Computed values

Calculations on AlSc3N4 (C2/m, #12) with DFT-r2SCAN yield a mean atomic volume of 10.7 Å^3/atom.
Experiment gives Ag3Sn (Pmmn) a volume of 18.49 Å³/atom (diffraction). Calculations on ε-Ag3Sn (Pmmn) with CHGNet 0.3.0 (machine-learned potential) yield a mean atomic volume of 19.5 Å^3/atom.
Experiment gives TaC (Fm-3m) a volume of 11.04 Å³/atom (diffraction). With DFT-PBEsol, we obtain for WC-type TaC a mean atomic volume of 11.3 Å^3/atom.
Calculations on InSc3O6 (Pc, #7) with MACE-MPA-0 (machine-learned potential) yield a mean atomic volume of 11.9 Å^3/atom.
Calculations on SnSi7 (P-43m, #215) with DFT-PBEsol yield a mean atomic volume of 22.0 Å^3/atom.
With DFT-PBEsol, we obtain for In3NPAs (P3m1) a mean atomic volume of 22.7 Å^3/atom.
With SevenNet-0 (machine-learned potential), we obtain for K2NaCoF6 (F-43m) a mean atomic volume of 16.5 Å^3/atom.
Experimentally, PtS2 (P-3m1) has a volume of 18.26 Å³/atom (diffraction). Calculations on PtS2 (P-3m1, #164) with MACE-MPA-0+D3(BJ) (machine-learned potential) (remark: doubtful: it relaxed to a cell whose proportions differ from the given one's by over 8%) yield a mean atomic volume of 18.3 Å^3/atom.
With MACE-MPA-0 (machine-learned potential), we obtain for ZrSc2Ru3P3 (Amm2) a mean atomic volume of 15.2 Å^3/atom.
With PET-OMat-S (machine-learned potential), we obtain for InAl4P3As2 (Cm) a mean atomic volume of 22.8 Å^3/atom.
With DFT-PBEsol, we obtain for Ge7Si3 (Imm2, #44) a mean atomic volume of 22.0 Å^3/atom.
With DFT-PBEsol, we obtain for AlGaLu2O6 (R3, #146) a mean atomic volume of 11.2 Å^3/atom.
With DFT-r2SCAN, we obtain for SnSiGeO6 (P1, #1) a mean atomic volume of 14.3 Å^3/atom.
With DFT-PBE, we obtain for tetragonal HfSrO3 (I4/mcm, #140) a mean atomic volume of 13.9 Å^3/atom.
With PET-OMat-S+D3(BJ) (machine-learned potential), we obtain for Zr2HfS4Se2 (Cm, #8) a mean atomic volume of 22.7 Å^3/atom.
With DFT-PBE, we obtain for Si4Ge3Sn (P3m1, #156) a mean atomic volume of 23.4 Å^3/atom.
Calculations on ZnCdSeTe (R3m, #160) with DFT-PBEsol yield a mean atomic volume of 28.1 Å^3/atom.
When MgSiO3 (R-3) is measured, the volume is 8.75 Å³/atom (diffraction). Calculations on akimotoite (MgSiO3) (R-3, #148) with MACE-MPA-0 (machine-learned potential) yield a mean atomic volume of 9.0 Å^3/atom.
With PET-MAD-S 1.6 (machine-learned potential), we obtain for Ta6B4AlSi (C2/m, #12) a mean atomic volume of 13.8 Å^3/atom.
Calculations on AlAgSeS (I212121, #24) with MACE-MPA-0 (machine-learned potential) yield a mean atomic volume of 23.5 Å^3/atom.
With MACE-MPA-0 (machine-learned potential), we obtain for Bi2HgBa2 (Ibam, #72) a mean atomic volume of 41.3 Å^3/atom.
In the lab, GaP (F-43m) shows a volume of 20.24 Å³/atom (diffraction). Calculations on zinc-blende GaP with DFT-PBEsol yield a mean atomic volume of 20.2 Å^3/atom.
Calculations on YCBr (C2/m) with PBE+D3(BJ) yield a mean atomic volume of 21.0 Å^3/atom.
Calculations on AlTi (P-6m2, #187) with EAM (force field) yield a mean atomic volume of 16.6 Å^3/atom.